First-principles data

La2MnRu3As4 in P-4m2 (constrained to the La2MnCo3As4 lattice) was studied in PBEsol, where its density of states within about 0.2 eV of the Fermi energy equals 0.781 states/eV per atom, its spin polarisation near the Fermi level equals -21.51 % and its largest on-site spin moment equals 2.020 Bohr magnetons. Within HSE06, Ti3Pd2PtIn3 in P-62m is found to have a calculated electronic band gap of 0.0 eV. Pt2Al3 in P-3m1 was studied in HSE06, where its density of states within about 0.2 eV of the Fermi energy equals 0.151 states/eV per atom. Within PBEsol, BaPb2Te3 in P-3m1 is found to have an average volume per atom of 36 A^3/atom. Sr3CoBi2O9 in P-3m1 was studied in r2SCAN, where its density of states within about 0.4 eV of the Fermi energy equals 0.117 states/eV per atom, its spin polarisation near the Fermi level equals -13.37 % and its largest on-site spin moment equals 1.313 Bohr magnetons. BaCu2Se2 in Pnma was studied in M06-HF, where its calculated minimum direct band gap equals 6.889 eV. As measured, BaCu2Se2 (Pnma) has a band gap of 1.63 eV (diffuse reflectance). Within PBEsol, In4SiO8 in C2/m (constrained to the Y4SiO8 lattice) is found to have a me* of 0.22 m_e. CoPSe in P2_1/c ((100) plane strained biaxially by +1.2%) was studied in HSE06, where its lattice constant a equals 5.738 Å, its b equals 5.614 Å, its lattice constant c equals 5.773 Å, its ρ equals 6.243 g/cm³, its average nearest-neighbor distance ⟨dNN⟩ equals 2.250 Å and its d_min(Co–first shell) equals 2.217 Å. In the lab, CoPSe (pyrite type, high-pressure modification, Pa-3) shows a density of 6.29 g/cm³ (298 K, X-ray density). Within PBEsol+DMFT, Y2Mo2O7 pyrochlore is found to have a largest screened d-shell local moment in the paramagnetic phase of 1.678 Bohr magnetons, a max. instantaneous d moment of 2.149 Bohr magnetons and a QP mass enhancement of 4.439. Within BEEF-vdW, Zr2SiC in P6_3/mmc is found to have a calculated electronic band gap of 0.0 eV. Ga2CrTeO8 in Cmmm ((001) plane strained biaxially by +2.4%) was studied in LDA (VWN), where its total magnetic moment per atom equals 0.2 μB/atom. Within r2SCAN, Ti5Al in Cmmm is found to have a first-shell Ti bond distance (max.) of 2.908 Å. HfSnPt2S8 in C2/m (C2/m atomic arrangement with 33% mixed pairs) was studied in PBEsol, where its average volume per atom equals 21 A^3/atom. Within PET-OMat-S (machine-learned potential), Ir2InB in Cmcm (+0.5% uniaxial strain along [010]) is found to have an average volume per atom of 14 A^3/atom. Within HSE06, Cs2InF5 in P4/mmm is found to have a me* of 0.57 m_e. La2YBiO4Te2 in Amm2 (-3% uniaxial deformation along [010]) was studied in PBEsol, where its average volume per atom equals 20 A^3/atom. Sr4Zr4O11 in Amm2 was studied in r2SCAN, where its median optical transition energy equals 6.278 eV. Within PET-OMat-S (machine-learned potential), Sr2Pt3CdSb4 in P-4m2 is found to have an average volume per atom of 25 A^3/atom. Within GW (G0W0 from r²SCAN), ordered GeSe0.6Te0.4 in C2/m (at 1.5 GPa) (remark: doubtful: the gap is so narrow that the bands may be crossed or inverted) is found to have a calculated minimum direct band gap of 0.144 eV. Zr2RuNiBi2 in I-42d was studied in SevenNet-0 (machine-learned potential), where its isotropic shear modulus μ (Hill approximation) equals 20.38 GPa, its Hill Young's modulus EH equals 57.70 GPa, its elastic stiffness c11 equals 159.4 GPa, its elastic stiffness c12 equals 92.15 GPa, its elastic stiffness c13 equals 90.78 GPa and its elastic stiffness c33 equals 157.9 GPa. Within SevenNet-0+D3(BJ) (machine-learned potential), InSb3S2Te4 in Pm is found to have a bulk modulus B0 of 32 GPa. Within MACE-MPA-0 (machine-learned potential), Ti4Mn3Ru in Pmmm is found to have a lowest ω_opt(Γ) (< 0 if imaginary) of 112.5 cm⁻¹. PdAg2Cu3Sn6 in P3m1 was studied in SCAN+rVV10, where its calculated electronic band gap equals 0.0 eV. Within PBEsol, Ta3PbC in Cmcm is found to have a bulk modulus B0 of 158 GPa.